Calculated properties

Crystal, Space group, System, Method, Remark, Result, lab value
W3MoS8, Pm, -, LDA, -, calculated band gap 0.9 eV, "Mo0.25W0.75S2 (alloy, P63/mmc): band gap 2.27 eV (1 layer, 300 K, scanning tunnelling spectroscopy)"
rhombohedral LaTlSeTe(11-20) slab, R3m, 11.2 Å thick film, rSCAN, doubtful: it includes the strain energy of another functional's geometry, surface energy 0.5 J/m², -
ScZrN2, R-3m, "(11-20) surface, 6.4 Å film", r2SCAN, -, work function 2.6 eV, -
trigonal Na3MoCl6, P-31c, "vanadium incorporated on the Mo sublattice, site fraction 1/4", MACE-MPA-0 (machine-learned potential), -, substitution energy -1.5 eV, -
Bi2Te2Se, P21/m, "(010) surface, 8.7 Å film", PBEsol, -, surface energy 0.3 J/m², -
rhombohedral Sb2Se2Te, R-3m, "I incorporated on the Te sublattice (ITe), site fraction 1/7", HSE06+D3(BJ), doubtful: it includes the strain energy of another functional's geometry, substitution energy 0.1 eV, -
trigonal Zr6PdSn2, P31m, "In incorporated on the Sn sublattice (InSn), site fraction 1/6", r2SCAN, -, substitution energy 0.7 eV, -
rhombohedral Ba2IrCu, R3m, "neutral Cu-on-Ir antisite (CuIr), 28 atoms per supercell, pure elements as reference", r2SCAN+rVV10, doubtful: it includes the strain energy of another functional's geometry, defect formation energy 0.4 eV, -
monoclinic TiV2NbO8, Pm, -, PBEsol, -, volume 17 Å³ per atom, -
BaOsFeO6, P312, "(11-20) surface, 10.2 Å film", vdW-DF-C09, doubtful, net moment 0.3 μB per atom, -
monoclinic SbAs2Se6(110) slab, C2/c, 15.8 Å thick film, PBEsol, doubtful, density of states within about 0.2 eV of the Fermi level 0.241 states/eV per atom, -
orthorhombic Ca2CdAsBi, Cmc21, -, HISS, -, calculated band gap 1.1 eV, -
wurtzite-derived BeSiN2(010) slab, -, 8.6 Å thick film, HSE06, -, electron affinity 2.3 eV, -
hexagonal Sc6PtSe2(10-10) slab, P-62m, 12.9 Å thick film, HSE06, -, work function 3.3 eV, -
hexagonal Nb3AsTe3, P63/m, "I incorporated on the Te sublattice (ITe), site fraction 1/18", PBEsol, -, density of states within about 0.4 eV of the Fermi level 0.454 states/eV per atom, -
tetragonal SrHfO3, I4/mcm, "Sb incorporated on the Hf sublattice (SbHf), site fraction 1/6", r2SCAN, -, lattice constant a 5.754 Å; lattice constant c 8.323 Å; mean distance from the doped site to its 6 nearest neighbours 2.116 Å; change in volume per atom 0.747 %, -
orthorhombic La3InGe(110) slab, Fmmm, 11.6 Å thick film, LDA, -, density of states within about 0.2 eV of the Fermi level 0.996 states/eV per atom, -
tetragonal ZnSe, P42/mnm, -, PBEsol, -, median energy of the optical transitions 5.133 eV, -
half-Heusler TiPtGe, F-43m, "Be incorporated on the Pt sublattice (BePt), site fraction 1/8", r2SCAN+D3(BJ)-ATM, -, substitution energy 3.9 eV, -
tetragonal La2Cu3GaGe4, P-4m2, -, HSE06, -, density of states within about 0.4 eV of the Fermi level 0.185 states/eV per atom, -
V2In, I4/mmm, -, LDA, -, density of states within about 0.2 eV of the Fermi level 0.741 states/eV per atom; mean Fermi velocity 3.332 10⁵ m/s, -
monoclinic SnSi5Ge6, P2, "neutral Si self-interstitial (Si_i), 24 atoms per supercell, pure elements as reference", HSE06, doubtful: it includes the strain energy of another functional's geometry, defect formation energy 4.4 eV, -
hexagonal SrCu3Si2(10-10) slab, P63/mmc, 3.5 Å thick film, PBEsol, -, surface energy 1.3 J/m², -
cubic MgZrRhNi, F-43m, "neutral Zr-on-Mg antisite (ZrMg), periodic cell with 32 atoms", SCAN, -, density of states within about 0.4 eV of the Fermi level 0.644 states/eV per atom, -
HfZr2N, R-3m, "O substituting for N, 1 in 7", N12, -, density of states within about 0.4 eV of the Fermi level 0.931 states/eV per atom, -
Ta3Cr5N4, P4mm, "neutral Ta vacancy (site 2 of 3), 48-atom cell", r2SCAN, "doubtful: the cells may be in different spin or electronic states, so their differences needn't come from the stated change", density of states within about 0.4 eV of the Fermi level 0.322 states/eV per atom; spin polarisation near the Fermi level 44.11 %; net spin moment of the cell 19.13 μB; largest spin moment on one atom 2.557 μB, -
In3SbS6, P21/m, -, rMS-RPBEl, -, calculated band gap 1.8 eV, -
hexagonal BaSi2, P6/mmm, -, r2SCAN, -, density of states within about 0.4 eV of the Fermi level 0.526 states/eV per atom, -
hexagonal Zr3Au3Cu2, P-62m, -, LDA, -, density of states within about 0.4 eV of the Fermi level 0.923 states/eV per atom, -
TiSnPt2Se8, Cm, "sheet, 1 layer", HSE06+D3, -, cleavage energy 0.2 J/m², -
orthorhombic La2Pt5Zn5, Pmmm, "neutral vacancy on the Zn sublattice (VZn) (next to 4 Pt and 4 Zn), 24 atoms per supercell, pure elements as reference", r2SCAN+SOC, -, defect formation energy 1.4 eV, -
KScTi2O6, C2/c, "Sn substituting for Sc, 1 in 4", r2SCAN+rVV10, -, net spin moment of the cell 1 μB; largest spin moment on one atom 0.139 μB, -